Computed values

DFT-r2SCAN run on rhombohedral Zr2GaN in #166 (remark: without LO-TO splitting) finished: highest Γ-point phonon frequency = 503 1/cm
DFT-r2SCAN run on tetragonal MgHgZn2Se4 in #115, (001)-plane biaxial strain: -4.5% (remark: without LO-TO splitting) finished: highest Γ-point phonon frequency = 346 1/cm
DFT-PBEsol run on ReAg8 in I4/mmm, on the lattice of RePt8 (remark: without LO-TO splitting) finished: highest Γ-point phonon frequency = 207 1/cm
DFT-PBEsol run on tetragonal BP in #136 (remark: without LO-TO splitting) finished: highest Γ-point phonon frequency = 859 1/cm; vs expt.: BP (zinc blende, F-43m): highest zone-centre phonon 794 cm⁻¹ (300 K, Raman scattering)
rVV10 run on trigonal HfTiSe3Te in #156 (remark: without LO-TO splitting) finished: highest Γ-point phonon frequency = 259 1/cm
DFT-r2SCAN run on GaAsS4 in I-4, on the lattice of InAsS4 (remark: without LO-TO splitting) finished: highest Γ-point phonon frequency = 392 1/cm
DFT-HSE06 run on Zr3Sc3Ru2Pd4 in I4/mmm (remark: without LO-TO splitting) finished: highest Γ-point phonon frequency = 272 1/cm
DFT-PBEsol run on HfTaB4 in Pmmm (remark: without LO-TO splitting) finished: highest Γ-point phonon frequency = 830 1/cm
PET-OMat-S+D3(BJ) (machine-learned potential) run on beta-InSe in P63/mmc (remark: without LO-TO splitting) finished: highest Γ-point phonon frequency = 221 1/cm; vs expt.: highest zone-centre phonon 227 cm⁻¹ (micro-Raman at room temperature)
DFT (LDA) run on InPbO3 in P-31m (remark: without LO-TO splitting) finished: highest Γ-point phonon frequency = 628 1/cm
DFT-r2SCAN run on cubic MgO2 in #205, +3% uniaxial deformation along [001] (remark: without LO-TO splitting) finished: highest Γ-point phonon frequency = 900 1/cm
DFT-HSE06 run on rhombohedral KYS2 in #166, (11-20)-plane biaxial strain: -1% (remark: without LO-TO splitting) finished: highest Γ-point phonon frequency = 277 1/cm
DFT-HSE06 run on tetragonal In2Al2SbAs3 in #115 (remark: without LO-TO splitting) finished: highest Γ-point phonon frequency = 357 1/cm
r2SCAN+D3(BJ) run on orthorhombic SiTe2 in #72, (001)-plane biaxial strain: -0.75% (remark: without LO-TO splitting) finished: highest Γ-point phonon frequency = 413 1/cm
DFT-PBEsol run on orthorhombic Ca3YLu2Ir6 in #65 (remark: without LO-TO splitting) finished: highest Γ-point phonon frequency = 259 1/cm
PET-OMat-S (machine-learned potential) run on orthorhombic NiCuGa in #38 (remark: without LO-TO splitting) finished: highest Γ-point phonon frequency = 304 1/cm
DFT-PBEsol run on monoclinic Sc2TaC2 in #15 (remark: without LO-TO splitting) finished: highest Γ-point phonon frequency = 698 1/cm
GFN1-xTB (tight binding) run on Al5P3As2 in Imm2 (remark: without LO-TO splitting) finished: highest Γ-point phonon frequency = 415 1/cm
PET-OMAD-S (machine-learned potential) run on orthorhombic RuAgCu2 in #25 (remark: without LO-TO splitting) finished: highest Γ-point phonon frequency = 237 1/cm
DFT-PBEsol run on tetragonal Bi3O4I in #123 (remark: without LO-TO splitting) finished: highest Γ-point phonon frequency = 479 1/cm
MACE-MPA-0 (machine-learned potential) run on cubic NbMn4Pb in #216 (remark: without LO-TO splitting) finished: highest Γ-point phonon frequency = 192 1/cm
DFT-r2SCAN run on BaB2GeO6 in R-3 (remark: without LO-TO splitting) finished: highest Γ-point phonon frequency = 1240 1/cm
DFT-r2SCAN run on Hf3NbNi2 in Fmm2 (remark: without LO-TO splitting) finished: highest Γ-point phonon frequency = 251 1/cm
DFT-PBEsol run on cubic TiIrZnCu in #216 (remark: without LO-TO splitting) finished: highest Γ-point phonon frequency = 266 1/cm